DFT-r2SCAN predicts that a Cd substitutional on Al in cubic Laves phase YbAl$_2$ (site fraction 1/16) has an a of 7.858 Å, a ⟨d$_{NN}$⟩ (dopant site, 6-fold coordination) of 2.810 Å and an atomic volume change ΔΩ/Ω$_0$ of 1.286 %.

r2SCAN+D3(BJ) predicts that Ag1 Bi1 Br2 S1 (Cmcm) has an a of 4.050 Å, a unit cell dimension b of 13.99 Å and a unit-cell edge length c of 9.128 Å.

DFT-HSE06 gives LiRuBi2O6 (P21/c) (remark: not the ground state) an a of 5.386 Å, a unit cell dimension b of 5.947 Å and a unit-cell edge length c of 9.362 Å.

DFT-r2SCAN gives Mg1 Rh1 Ru1 Zr1 (F$\bar{4}$3m) an a of 6.357 Å, a density of 8.261 g/cm³, a mean NN distance of 2.753 Å and a smallest interatomic separation of 2.753 Å.

DFT-r2SCAN gives a Mo substitutional on Re (site 2 of 3) in Cs4 Re6 Se13 (C2/c) (site fraction 1/12) an a of 10.57 Å, a unit cell dimension b of 17.92 Å, a unit-cell edge length c of 14.35 Å, a ⟨d$_{NN}$⟩ (dopant site, 9-fold coordination) of 2.615 Å and an atomic volume change ΔΩ/Ω$_0$ of 0.365 %.

DFT-r2SCAN gives a Ga substitutional on Pb in Cd1 Cs1 K1 Pb1 (Ama2) (site fraction 1/8) an a of 6.824 Å, a unit cell dimension b of 8.859 Å, a unit-cell edge length c of 11.47 Å, a ⟨d$_{NN}$⟩ (dopant site, 2-fold coordination) of 2.668 Å and an atomic volume change ΔΩ/Ω$_0$ of -1.067 %.

DFT-r2SCAN gives Mg substituting for Ge in pyrite-type GeN2 (Pa-3) (25% Mg) an a of 4.754 Å, a ⟨d$_{NN}$⟩ (dopant site, 6-fold coordination) of 2.116 Å and an atomic volume change ΔΩ/Ω$_0$ of 4.615 %.

DFT-r2SCAN predicts that Ga2 La1 Ni4 Zr1 (P$\bar{6}$m2) has an a of 4.123 Å and a unit-cell edge length c of 8.779 Å.

DFT-r2SCAN gives HfZrAg2 (Cmm2) an a of 4.878 Å, a unit cell dimension b of 4.885 Å, a unit-cell edge length c of 6.600 Å, a density of 10.25 g/cm³, a mean NN distance of 2.892 Å and an average distance from Zr to its 14 nearest neighbors of 3.178 Å.

DFT-r2SCAN gives a Zn substitutional on Ag in Ag1 Cu3 Ti2 (P3m1) (site fraction 1/9) an a of 2.710 Å, a unit-cell edge length c of 13.40 Å, a ⟨d$_{NN}$⟩ (dopant site, 12-fold coordination) of 2.731 Å and an atomic volume change ΔΩ/Ω$_0$ of -0.641 %.

DFT-r2SCAN predicts that a Sb substitutional on Si in Si3 Zr5 (P$\bar{3}$1m) (site fraction 1/18) has an a of 8.024 Å, a unit-cell edge length c of 5.578 Å, a ⟨d$_{NN}$⟩ (dopant site, 11-fold coordination) of 3.005 Å and an atomic volume change ΔΩ/Ω$_0$ of 0.938 %.

DFT-r2SCAN gives Cr15 Mo1 Ta8 (R$\bar{3}$m) an a of 9.790 Å and a unit-cell edge length c of 12.02 Å.

DFT-r2SCAN gives an As substitutional on Si in Rh1 Si2 Ti2 (P4/mbm) (site fraction 1/12) an a of 6.120 Å, a unit-cell edge length c of 3.894 Å, a ⟨d$_{NN}$⟩ (dopant site, 9-fold coordination) of 2.593 Å and an atomic volume change ΔΩ/Ω$_0$ of 0.453 %.

DFT-r2SCAN gives Hg1 S1 Te2 Zn2 (P3m1) an a of 4.256 Å and a unit-cell edge length c of 10.58 Å.

DFT-r2SCAN predicts that Ag1 F6 K1 Si1 (P312) has an a of 5.735 Å and a unit-cell edge length c of 5.007 Å.

DFT-PBEsol predicts that a Pd substitutional on Pt (next to 3 Ni and 9 Pt) in Co3 Ni1 Pt3 (R3m) (x_Pd = 16.7%) has an a of 2.645 Å, a unit-cell edge length c of 44.07 Å, a ⟨d$_{NN}$⟩ (dopant site, 12-fold coordination) of 2.681 Å and an atomic volume change ΔΩ/Ω$_0$ of -0.406 %.

DFT-PBEsol predicts that Nd1 Rb1 S2 (R$\bar{3}$m) has an a of 4.150 Å, a unit-cell edge length c of 22.55 Å, a density of 4.351 g/cm³, a mean NN distance of 2.935 Å and an average distance from Nd to its 6 nearest neighbors of 2.806 Å. Experimentally, it has a = 4.189, c = 22.89 Å (Guinier powder diffraction).

DFT-r2SCAN gives a Zn substitutional on Cu in Ca1 Cu2 Mg2 (I4/mmm) (site fraction 1/10) an a of 4.219 Å, a unit-cell edge length c of 11.60 Å, a mean separation between the doped site and its nearest neighbour (NN) of 2.368 Å and an atomic volume change ΔΩ/Ω$_0$ of 0.975 %.

DFT-PBEsol gives Zn substituting for Co in CoAg (R-3m) (1 in 16) an a of 2.678 Å, a unit-cell edge length c of 13.34 Å, a ⟨d$_{NN}$⟩ (dopant site, 12-fold coordination) of 2.741 Å and an atomic volume change ΔΩ/Ω$_0$ of 0.698 %.

rVV10 predicts that a Sb substitutional on Ta (site 2 of 2) in Mo1 Se8 Ta2 W1 (P3m1) (site fraction 1/6) has an a of 3.464 Å, a unit-cell edge length c of 26.12 Å, a ⟨d$_{NN}$⟩ (dopant site, 6-fold coordination) of 2.825 Å and an atomic volume change ΔΩ/Ω$_0$ of 2.104 %.

DFT-r2SCAN predicts that As2 Ga2 In3 Sb3 (Imm2) has an a of 4.392 Å, a unit cell dimension b of 4.395 Å and a unit-cell edge length c of 31.05 Å.

DFT-r2SCAN predicts that an Ag substitutional on Cu (site 1 of 2) in Cu3 Sr1 (R$\bar{3}$m) (x_Ag = 8.33%) has an a of 4.230 Å, a unit-cell edge length c of 15.73 Å, a ⟨d$_{NN}$⟩ (dopant site, 6-fold coordination) of 2.550 Å and an atomic volume change ΔΩ/Ω$_0$ of 2.498 %.

DFT-r2SCAN gives As3 P1 Sc8 Te3 (R$\bar{3}$m) an a of 7.852 Å and a unit-cell edge length c of 19.89 Å.

DFT-r2SCAN gives As1 O4 Pd1 (I4$_1$md) an a of 6.506 Å, a unit-cell edge length c of 5.964 Å, a density of 6.456 g/cm³, a mean NN distance of 1.849 Å and a smallest interatomic separation of 1.804 Å.

DFT-r2SCAN gives a Pb substitutional on Sn in Cu1 Hf1 Sn1 (I4/mmm) (site fraction 1/10) an a of 4.022 Å, a unit-cell edge length c of 13.93 Å, a ⟨d$_{NN}$⟩ (dopant site, 9-fold coordination) of 2.844 Å and an atomic volume change ΔΩ/Ω$_0$ of 0.562 %.

DFT-r2SCAN gives As4 La2 Zn1 (P$\bar{4}$m2) an a of 4.006 Å, a unit-cell edge length c of 10.44 Å, a density of 6.376 g/cm³, a mean NN distance of 2.760 Å and an average distance from Zn to its 4 nearest neighbors of 2.509 Å.

DFT-r2SCAN gives a Zn substitutional on Sn (site 4 of 4) in Ag1 Au4 Pd3 Sn8 (P$\bar{3}$m1) (site fraction 1/24) an a of 4.213 Å, a unit-cell edge length c of 22.45 Å, a ⟨d$_{NN}$⟩ (dopant site, 6-fold coordination) of 2.710 Å and an atomic volume change ΔΩ/Ω$_0$ of -0.658 %.

DFT-r2SCAN gives a Cd substitutional on Ga in Ba1 Ga1 O5 Ta1 (C2/c) (site fraction 1/4) an a of 7.133 Å, a unit cell dimension b of 9.571 Å, a unit-cell edge length c of 7.649 Å, a ⟨d$_{NN}$⟩ (dopant site, 4-fold coordination) of 2.134 Å and an atomic volume change ΔΩ/Ω$_0$ of 3.207 %.

DFT-r2SCAN gives N substituting for C (next to 3 Hf and 3 Ta) in Hf5TaC2 (P3m1) (25% N) an a of 3.201 Å, a unit-cell edge length c of 15.54 Å, a ⟨d$_{NN}$⟩ (dopant site, 6-fold coordination) of 2.235 Å and an atomic volume change ΔΩ/Ω$_0$ of -0.486 %.

DFT-r2SCAN gives B2 Ca1 Nb1 O6 (R$\bar{3}$) an a of 4.876 Å and a unit-cell edge length c of 16.04 Å.

DFT-r2SCAN predicts that Al1 Ca1 Mg1 (P$\bar{6}$2m) (remark: doubtful: the k-mesh, or the interpolation on it, may be too coarse) has an a of 8.058 Å and a unit-cell edge length c of 4.098 Å.

DFT-r2SCAN gives Ag substituting for Cu in stannite Cu2HgSnSe4 (I-42m) (1 in 8) an a of 5.902 Å, a unit-cell edge length c of 11.53 Å, a ⟨d$_{NN}$⟩ (dopant site, 4-fold coordination) of 2.614 Å and an atomic volume change ΔΩ/Ω$_0$ of 1.660 %.